Calculated properties

TaNbZn6 [P4/mmm] | BEEF-vdW | near-Fermi-level density of states (DOS, window half-width ≈ 0.4 eV) 0.357 states/eV per atom
Y3Al (111) [Pm-3m], 8.2 Å film | DFT-LDA (remark: doubtful: it includes the strain energy of another functional's geometry) | surface formation energy 1.20 J m⁻²
SrCuF4 [I4/mcm], S_F defect, 1 in 16 | GGA-PBEsol | total spin magnetic moment of the cell 3 μB | largest atomic spin magnetic moment 0.756 μB
Zr3FeAl3Si2 (10-10) [P-62m], 17.1 Å film | HSE | calculated bandgap 0.00 eV
Nb4SnC2P (11-20) [P-6m2], 4.9 Å film | GGA-PBEsol | work function Φ 3.87 eV
BaCu2GeS4 [P3121], I substituting for S (site 1 of 2), 1 in 36 | GGA-PBEsol | calculated maximum gap around the Fermi energy 0.834 eV | calculated electronic gap between occupied and empty levels 0.000 eV [experiment: undoped BaCu2GeS4 (P3121): band gap 2.47 eV (powder)]
Rb2K2CdP2 [R-3m] | SG4 (remark: doubtful) | ⟨ε_∞⟩ 5.111 | long-wavelength index of refraction (isotropic average) 2.261
TaMoS3Te [P2/m], Sb substituting for Mo, 1 in 4 | r2SCAN+rVV10 | near-Fermi-level density of states (DOS, window half-width ≈ 0.4 eV) 0.420 states/eV per atom
MgZn2S2Te (100) [Imm2], 8.0 Å film | r²SCAN | ionization potential 5.49 eV
BiInSe3 [Pnma], (100) surface, 4.9 Å film | r²SCAN | surface formation energy 0.23 J m⁻²
rhombohedral molybdenum diboride, Ti_Mo defect, 1 in 8 | HSE | near-Fermi-level density of states (DOS, window half-width ≈ 0.4 eV) 0.231 states/eV per atom
SrAuCuSi2 [I-4m2] | GGA-PBEsol | elastic stiffness constant C33 174.1 GPa | elastic stiffness constant C44 62.29 GPa | isotropic Poisson ratio (VRH) 0.273 | polycrystalline longitudinal sound velocity 4.740 km/s | polycrystalline shear wave velocity 2.650 km/s | Debye characteristic temperature from elastic data 334.4 K
ZrSnS4 (110) [Imma], 7.7 Å film | DFT-LDA | electron affinity χ 5.59 eV
NpS2 (001) [P4/nmm], 14.9 Å film | r²SCAN | magnetic moment 1.26 μB per atom
Ti5NiGa4 [P4/mmm], (110) surface, 3.9 Å film | r2SCAN+rVV10 | work function Φ 3.95 eV
Ag2Cu [P-3m1], Pb_Ag defect (site 2 of 3), 1 in 24 | r²SCAN | a 2.833 Å | lattice constant c 20.44 Å | avg. dopant–NN distance (12 neighbors) 2.952 Å | change in cell volume per atom 1.984 %
V4N2PAs [P-6m2] | GGA-PBEsol | lowest zone-center optical phonon frequency (negative if imaginary) 121.7 cm-1
MnMoP2 [P63/mmc] | HSE12 | magnetic moment 0.69 μB per atom
Cr2MnZnF8 (100) [C2/m], 6.8 Å film | GGA-PBEsol (remark: not the ground state) | calculated bandgap 0.00 eV
In8Al, (100) film, about 10 Å thick | optB88-vdW | work function Φ 3.75 eV
Ba2MgAu3Ge4 [P-4m2], Ga_Ge defect (site 1 of 3), 1 in 16 | GGA-PBEsol | ΔE_sub -0.20 eV
Cd5S2Se3 [Imm2] | r²SCAN | calculated lowest direct band-gap energy E_dir 1.114 eV
Ta2WMoC4 (11-20) [P3m1], 5.9 Å film | SG4 (remark: doubtful: it includes the strain energy of another functional's geometry) | surface formation energy 3.45 J m⁻²
Rh5NiIn6 (001) [P2/m], 6.8 Å film | optB88-vdW (remark: doubtful: the k-mesh, or the interpolation on it, may be too coarse) | work function Φ 4.61 eV